MACE-MPA-0 (machine-learned potential) predicts that RbCoGaF₆ in P-31m, No. 162 has a volume of 17.7 Å³ per atom.
HSE06 predicts that ErCuO₃ in R-3c, No. 167 (remark: not the ground state) has a density of states within about 0.2 eV of the Fermi level of 0.187 states/eV per atom, a spin polarisation near the Fermi level of 9.02 % and a largest spin moment on one atom of 2.964 μB.
vdW-DF3-opt1 gives C40 tungsten disilicide (+2% uniaxial strain parallel to [0001]) an energy relative to the unstrained cell of 5.075 meV/atom and a uniaxial stress, positive in tension of 6.107 GPa.
PET-OMat-S (machine-learned potential) predicts that Mg₂Zn₃SSe₄ in R3m, No. 160 has an energy of formation of -0.93 eV per atom.
r²SCAN gives CuCPS in Cm an energy relative to the R3m order with 40% unlike pairs of -40.03 meV/atom and a density of states within about 0.4 eV of the Fermi level of 0.115 states/eV per atom.
PET-OMat-S (machine-learned potential) predicts that Tm2PdPtP2 in P-4m2 has a shear modulus (Hill average) of 34.26 GPa, a Young's modulus (Hill average) of 92.50 GPa, an elastic constant C11 of 152.1 GPa, an elastic constant C12 of 72.07 GPa, an elastic constant C13 of 84.32 GPa and an elastic constant C33 of 140.1 GPa.
r²SCAN gives Mg₅Zr₃ in I4/mmm, No. 139 ((001) plane strained biaxially by -4.5%, remaining dimensions unchanged) a density of states within about 0.2 eV of the Fermi level of 0.823 states/eV per atom, an energy relative to the unstrained cell of 38.60 meV/atom and a mean in-plane stress, positive in tension of -6.955 GPa.
HSE06 gives NbPt3 in Pm-3m (+1.5% uniaxial strain along [001]) a calculated band gap of 0.00 eV.
r²SCAN gives Cd₃Be₅Se₄Te₄ in R3m, No. 160 a hole mass (harmonic mean over directions) of 0.411 m_e.
r²SCAN gives CuPt-ordered Ga2PAs in R3m (at 0.5 GPa) a lattice constant a of 3.921 Å, a lattice constant c of 19.21 Å, a density of 4.777 g/cm³, a mean distance to the nearest neighbour of 2.379 Å, a shortest distance from As to its first shell of neighbours of 2.419 Å and a longest distance from As to its first shell of neighbours of 2.446 Å.
OFR2 predicts that Ti3ZrS3Se5 in Cm (remark: doubtful: the average over energy may be far from the value at the Fermi level itself, and can even change the other way) has a density of states within about 0.4 eV of the Fermi level of 0.275 states/eV per atom.
PBEsol predicts that TiMoAlC in P-3m1, No. 164 has a volume of 13.3 Å³ per atom.
In the lab, unstrained Cu2GeSe3 (Cc) shows a volume of 21.48 Å³/atom (293 K, diffraction). PBEsol predicts that copper germanium selenide (Cu₂GeSe₃) in Cmc2₁, No. 36 ((010)-plane biaxial strain: -1.5%) has a volume of 20.9 Å³ per atom.
rVV10 predicts that xenon (Xe) in Im-3m, No. 229 (under 1 GPa pressure) has a median energy of the optical transitions of 9.416 eV.
HSE06 gives HfTiRuNi in P4mm (remark: doubtful: it includes the strain energy of another functional's geometry) an energy of formation of -0.63 eV per atom.
r²SCAN+D3(BJ) gives C₄H₄GaI₃N₂ in P-1, No. 2 (under 4 GPa pressure) a lowest optical phonon at the zone centre (negative if imaginary) of 31.41 cm⁻¹.
PBEsol predicts that RbH3Cu2S2O10 in C2/m (remark: not the ground state) has an energy of formation of -1.29 eV per atom.
PBEsol predicts that Ti₆O in P-31m, No. 162 ((11-20) plane strained biaxially by -3.6%, remaining dimensions unchanged) has a density of states within about 0.2 eV of the Fermi level of 0.706 states/eV per atom, an energy relative to the unstrained cell of 43.32 meV/atom and a mean in-plane stress, positive in tension of -14.09 GPa.
PBE0 gives Sn₄GeS₄Se₆ in P3m1, No. 156 (+3.6% uniaxial strain parallel to [0001]) (remark: doubtful: the run may have ended in a false, metastable or unconverged electronic or spin state) a calculated band gap of 1.34 eV.
PBEsol predicts that Ti₃MoAl₂ in P-3m1, No. 164 (-1.5% uniaxial strain parallel to [0001]) has an energy relative to the unstrained cell of 2.822 meV/atom and a uniaxial stress, positive in tension of -3.792 GPa.
r²SCAN predicts that Ca2HfZr3Ir4 in C222 has a lattice constant a of 6.354 Å, a lattice constant b of 11.05 Å, a lattice constant c of 6.356 Å, a density of 9.685 g/cm³ and a mean distance to the nearest neighbour of 2.786 Å.
MS2 gives MoPt3NiSi7 in Pmm2 (remark: doubtful: it includes the strain energy of another functional's geometry) an energy of formation of -0.17 eV per atom.
MACE-MPA-0 (machine-learned potential) predicts that Ti₃Cr₂ in R-3m, No. 166 (remark: without LO-TO splitting) has a top optical phonon of 248 cm⁻¹.
PET-OMat-S (machine-learned potential) gives MnFe₃B₄ in Pmm2, No. 25 a bulk modulus of 249 GPa.
PBEsol gives Au₄B in R-3m, No. 166 a volume of 16.0 Å³ per atom.
BLYP gives Ti₇AlN₂ in Fm-3m, No. 225 a volume of 14.7 Å³ per atom.
PBEsol predicts that CrGeO₄ in P-42₁m, No. 113 (in the MoGeO₄ lattice) has a density of states within about 0.4 eV of the Fermi level of 0.238 states/eV per atom, a spin polarisation near the Fermi level of 99.70 % and a largest spin moment on one atom of 2.077 μB.
RS-DDH predicts that Na₃NbS₂Se₂ in Cmm2, No. 35 has a calculated band gap of 5.14 eV.
LDA predicts that Cd₃S₂Te in Cc, No. 9 (remark: doubtful: it includes the strain energy of another functional's geometry) has an energy of formation of -0.54 eV per atom.
LDA gives GaAl₅As₆ in Pmm2, No. 25 a volume of 22.4 Å³ per atom.
HSE06 predicts that Mg₂YAsO₆ in R3, No. 146 (ordering with R3 symmetry, 23% of pairs unlike) has a volume of 10.6 Å³ per atom.
EAM (force field) predicts that WNi₃ in P2₁/m, No. 11 (remark: doubtful: it relaxed to a cell whose proportions differ from the given one's by over 8%) has a volume of 12.0 Å³ per atom.